Computed values

InGaAlPAs2 (Pm)
functional: DFT-PBEsol
volume: 23.6 Å³ per atom

C₃NbTaTi (P3m1, no. 156)
functional: PET-MAD-S 1.6 (machine-learned potential)
volume: 10.9 Å³ per atom

Sn3Si8Ge (P31m)
functional: DFT-PBEsol
volume: 23.5 Å³ per atom

hafnium titanate (P2₁2₁2, no. 18)
functional: PET-OMat-S (machine-learned potential)
volume: 11.5 Å³ per atom

Bi₂CuKO₆ (R32, no. 155)
functional: SevenNet-l3i5 (machine-learned potential)
volume: 14.4 Å³ per atom

delta-titanium hydride
functional: DFT-r2SCAN
volume: 7.1 Å³ per atom
measured: volume = 7.25 Å³/atom (diffraction)

silica (P2₁, no. 4)
functional: PET-OMAD-S (machine-learned potential)
volume: 15.3 Å³ per atom
measured: SiO2 (P3221): volume = 12.56 Å³/atom (diffraction)

Mg2CdZnO4 (Pmm2)
functional: MACE-MPA-0 (machine-learned potential)
volume: 10.8 Å³ per atom